Calculated properties

We ran DFT (PBE) on Cd3Hg2S4Se [R3m] and found that its mean atomic volume is 27.1 Å³ per atom.
We ran PET-MAD-S 1.6 (machine-learned potential) on Li9Bi2Sb [Immm] and found that its mean atomic volume is 18.3 Å³ per atom.
We ran Stillinger-Weber (force field) on Cd3HgTe4 [P-43m] and found that its mean atomic volume is 33.9 Å³ per atom.
When Al5Ga3B2As10 [R3m] is calculated with PET-OMat-S (machine-learned potential), the mean atomic volume is 21.7 Å³ per atom.
We ran SevenNet-l3i5 (machine-learned potential) on SiGeN2O [P21] and found that its mean atomic volume is 13.1 Å³ per atom.
We ran MACE-MPA-0 (machine-learned potential) on InGa2P3 [Imm2] and found that its mean atomic volume is 22.8 Å³ per atom.
We ran SevenNet-0+D3(BJ) (machine-learned potential) on SbAsO4 [P21/m] and found that its mean atomic volume is 14.9 Å³ per atom. Measurements on it find a volume of 14.65 Å³/atom (diffraction).
We ran r2SCAN meta-GGA on In2AlAs3 [Pm] and found that its mean atomic volume is 26.4 Å³ per atom.